## YSc3Ag6 [Amm2]
r2SCAN results
average volume per atom: 20.0 Å3/atom

## CuAl2 [P21/m]
LDA results
average volume per atom: 13.8 Å3/atom
lab value: CuAl2 (I4/mcm): volume = 14.96 Å³/atom (diffraction)

## HgZn3Se2Te2 [Cm]
r2SCAN results
average volume per atom: 27.2 Å3/atom

## HfWGa [Imma]
PET-MAD-S 1.6 (machine-learned potential) results
average volume per atom: 17.3 Å3/atom

## Pb2HfZrO6 [P1], at 3 GPa
PBEsol results
average volume per atom: 13.9 Å3/atom

## LiNbOsSn [F-43m]
r2SCAN results
average volume per atom: 15.9 Å3/atom

## MnFe3Ni2Ge2 [Fmmm]
HSE06 results
remark: doubtful
average volume per atom: 12.8 Å3/atom

## KHI2 [I4/mcm]
PBEsol results
average volume per atom: 33.6 Å3/atom

## Ti2Sn [P63/mmc]
PET-MAD-S 1.6 (machine-learned potential) results
average volume per atom: 18.2 Å3/atom
lab value: volume = 17.81 Å³/atom (diffraction)

## Li4Cl3Br [Pm-3m], -1.2% biaxial strain in the (001) plane
r2SCAN results
average volume per atom: 17.5 Å3/atom

## Cd4ZnS2Se3 [Imm2]
PBEsol results
average volume per atom: 25.4 Å3/atom

## LaScZn4 [P6/mmm]
r2SCAN+SOC results
average volume per atom: 20.1 Å3/atom

## BaLaF5 [C2/c]
HISS+SOC results
average volume per atom: 16.6 Å3/atom

## Ti3Pd5 [P4/mmm]
MACE-MPA-0 (machine-learned potential) results
average volume per atom: 15.8 Å3/atom

## Ca2PtSe [R-3m]
r2SCAN results
average volume per atom: 25.5 Å3/atom

## Ge2S3Se [Cm]
rVV10 results
average volume per atom: 26.9 Å3/atom

## La6MoO12 [R-3]
PBEsol results
average volume per atom: 15.6 Å3/atom

## ZrNbSn [I4/mmm], +2% biaxial strain in the (110) plane
PBEsol results
average volume per atom: 21.3 Å3/atom

## Zr2TiAu [P4/mmm], +0.8% biaxial strain in the (100) plane
HSE06 results
average volume per atom: 20.2 Å3/atom

## Hf2CrMn3 [R-3m], +0.75% uniaxial strain along [1-100]
PBEsol results
average volume per atom: 13.8 Å3/atom

## Rb2HfCl6 [P-3m1]
PBEsol results
average volume per atom: 28.1 Å3/atom

## CdZrO3 [Pnma]
r2SCAN results
average volume per atom: 12.6 Å3/atom

## SiGe [Fmmm], at 1 GPa
Tersoff (force field) results
remark: doubtful: it relaxed to a cell whose proportions differ from the given one's by over 8%
average volume per atom: 22.3 Å3/atom

## CdHgZnSe3 [Imm2]
LDA results
average volume per atom: 25.7 Å3/atom

## Cu2GaBS4 [I-4], +1.5% uniaxial strain along [100]
r2SCAN results
average volume per atom: 16.3 Å3/atom

## Zn3InGaO6 [R3m]
LDA results
average volume per atom: 11.5 Å3/atom

## NbMoCu2Al4 [P-4m2]
HSE06 results
average volume per atom: 14.7 Å3/atom

## ZnO [P3m1]
PET-OMat-S (machine-learned potential) results
average volume per atom: 12.4 Å3/atom
lab value: ZnO (P63mc): volume = 11.90 Å³/atom (293 K, diffraction)

## SrPtZnAl2 [I4mm]
HSEsol results
average volume per atom: 20.1 Å3/atom

## delafossite CuAlO2 [R-3m]
rigid-ion Morse (force field) results
average volume per atom: 9.8 Å3/atom
lab value: volume = 10.04 Å³/atom (diffraction)

## TaNbC2 [R3m]
r2SCAN results
average volume per atom: 11.4 Å3/atom

## InB2NSb2 [Cm]
r2SCAN results
average volume per atom: 18.9 Å3/atom